First-principles data

Compound  Symmetry  System  Theory  Remark  Formation energy per atom [eV atom⁻¹]  measured
NaCl  -  -  revPBE  -  -1.79  formation enthalpy = -411 kJ/mol (298 K, bomb calorimetry)
LaIn3  Pm-3m, No. 221  -  AM05  -  -0.52  formation enthalpy = -49.94 kcal/mol (AuCu3 type, 298 K, DTA)
1T-PdTe2  -  -  revPBE+D3  -  -0.35  formation enthalpy = -75.75 kJ/mol (298.15 K, solution calorimetry)
K2SiO3  P21/c, No. 14  -  SCAN  -  -2.56  K2SiO3 (phase not stated): formation enthalpy = -1545.1 kJ/mol (298 K)
BeBr2  Ibam  -  BEEF-vdW, with its ensemble's spread  -  -1.03  formation enthalpy = -88.4 kcal/mol (298 K)
fluorite-type HgF2  -  -  r2SCANh  -  -1.64  formation enthalpy = -422.6 kJ/mol (fluorite (C1), 298.15 K)
CeRh3  Pm-3m, No. 221  -  OFR2  -  -0.60  -
Nb3Ir  Pm-3n, No. 223  -  r2SCAN+D4  -  -0.49  -
paraelectric CsH2PO4  -  -  revTPSS  -  -1.77  formation enthalpy = -374 kcal/mol (298 K)
chalcopyrite CuGaS2  -  -  vdW-DF2  -  -0.64  -
Na7Co2O6  C2/c  -  RPBE  -  -1.17  -
rock-salt YbSe  Fm-3m  -  optB88-vdW  -  -2.02  formation enthalpy = -443.9 kJ/mol (298 K)
HoVO4  I41/amd, No. 141  -  BLYP  -  -3.21  -
rhodochrosite (MnCO3)  R-3c, No. 167  -  HSE06  -  -1.75  formation enthalpy = -212 kcal/mol (298 K)
WTe2  Pmn21  -  r2SCAN-L  -  -0.12  formation enthalpy = -38 kJ/mol (single crystal, 298.15 K, fluorine combustion calorimetry)
Ba3Ho2P4S16  Pbcn  -  revPBE+D3  -  -1.26  -
LBO (LiB3O5)  -  using the r²SCAN-relaxed structure  RPA  -  -2.63  formation enthalpy = -2335.9 kJ/mol, or -2.69 eV/atom (orthorhombic, 298 K)
covellite CuS  P63/mmc, No. 194  using the r²SCAN-relaxed structure  RPA  -  -0.26  formation enthalpy = -53 kJ/mol (hexagonal)
LiLuF4  I41/a  -  PBE0  -  -3.89  -
Bi6Cu3S10I  Pnma, No. 62  -  HSEsol  -  -0.38  -
LaTe3  Cmcm, No. 63  -  B3LYP  it relaxed far from the starting structure  -1.16  -
Cs2ZnGe3S8  P21/c, No. 14  -  r2SCAN+D3  it relaxed far from the starting structure  -0.86  -
Li2MoO3(TeO3)  P21/c, No. 14  -  r2SCAN, corrected for spin-orbit coupling  -  -1.93  -
iron pyrite (FeS2)  -  -  MACE-MPA-0 (a learned potential that was trained on PBE), at its own relaxed structure and not DFT's  -  -0.47  formation enthalpy = -172 kJ/mol, or -0.594 eV/atom (pyrite, 298 K)
HfGeO4  I41/a, No. 88  -  LAK  -  -2.85  -
fluorite-type CoSi2  -  -  rev-vdW-DF2  -  -0.46  formation enthalpy = -24.6 kcal/mol (298 K)
In4Te3  Pnnm, No. 58  -  rVV10  -  -0.28  formation enthalpy = -235.5 kJ/mol (powder, 298.15 K, bomb calorimetry of the reaction with Te to InTe)
Pd(IO3)2  Pbca  -  MS2  -  -0.35  -
MgO  -  -  HSE06  -  -2.80  formation enthalpy = -143.9 kcal/mol (rock salt)
Fe2B2O5  P-1, No. 2  -  vdW-DF3-opt2  -  -1.84  -
CeB4  P4/mbm, No. 127  -  BEEF-vdW  -  -0.62  -
FeAl2O4  Fd-3m, No. 227  -  optB88-vdW  -  -2.69  formation enthalpy = -1985 kJ/mol